DFT results

orthorhombic manganous chloride (space group Pnnm, No. 58), transition: Néel / r2SCAN+U fit to orders / T_N^MF (total-energy mapping) 120 K / Curie–Weiss temperature ΘCW from exchange parameters fitted to magnetic orderings -103 K / width of the magnon spectrum from mapping the energies of magnetic orders onto a spin model 14 meV / spin-wave velocity vsw from exchange constants fitted to different magnetic orders 5.1 km/s [experiment: MnCl2 (phase not stated): Curie-Weiss temperature = -3.3 K (perpendicular component)]
orthorhombic TiVO4 (space group Cmmm, No. 65) / r2SCAN+U / density ρ 4.44 g/cc / energy relative to competing phases 30 meV atom⁻¹
PrFe2B6 (space group Pmma) / DFT-PBE / ΔHf -0.4 eV per atom
rhombohedral YNb3N4 (space group R-3m, No. 166) / DFT (r2SCAN) / ΔHf -1.3 eV per atom
Mn(BF4)F (space group I-4) / r2SCAN+U+rVV10 / net magnetization 0.0 μB per atom
hexagonal beryllium (space group P63/mmc, No. 194), spin-unpolarized / DFT-PBE / density ρ 1.89 g/cc / cohesive energy Ec 3.70 eV per atom / density of states at the Fermi energy 0.06 per eV per atom [experiment: Be (hcp, P63/mmc): cohesive energy = 78 kcal/mol (heat of sublimation); Be (hex, P63/mmc): density = 1.848 g/cm³]
orthorhombic KMo2Se4 (space group Pmm2, No. 25) / DFT (r2SCAN) / computed VBM–CBM gap 0.3 eV
monoclinic TiTcO4 (space group C2/m, No. 12) / r2SCAN+U / highest magnetic moment on any atom 1.32 μB / Js 0.00 T / lowest energy among non-FM spin configurations, referenced to FM -196 meV per magnetic atom
rhombohedral CsLuO2 (space group R-3m, No. 166) / hybrid DFT (HSE06) / computed min. direct gap 4.11 eV / density ρ 7.95 g/cc / energy relative to competing phases 15 meV atom⁻¹ [experiment: CsLuO2 (phase not stated): density = 7.8 g/cm³]
V3C2 (space group Cmcm) / DFT (r2SCAN) / ΔHf -0.6 eV per atom
trigonal CuB9N9I (space group P3, No. 143) / r2SCAN+rVV10 / density ρ 3.12 g/cc / energy relative to competing phases 18 meV atom⁻¹ / cohesive energy Ec 6.54 eV per atom
BaTiO3 (space group P21/c) / DFT (r2SCAN) / net magnetization 0.0 μB per atom
rock-salt rubidium bromide (space group Fm-3m, No. 225) / DD-r2SCANH with spin-orbit coupling / computed VBM–CBM gap 7.4 eV [experiment: optical gap = 6.6 eV (lowest absorption peak)]
hexagonal NaZnAs (space group P-6m2, No. 187) / hybrid DFT (HSE06) / ΔHf -0.5 eV per atom
monoclinic metaboric acid (space group Pc, No. 7) / r2SCAN+rVV10 / density ρ 2.70 g/cc / energy relative to competing phases 45 meV atom⁻¹ / cohesive energy Ec 5.58 eV per atom [experiment: HBO2 (phase not stated): density = 2.486 g/cm³]
LaH2 (space group Pnma) / DFT-PBE / atomic volume 14 A^3/atom [experiment: LaH2 (Fm-3m): volume = 15.00 Å³/atom (diffraction)]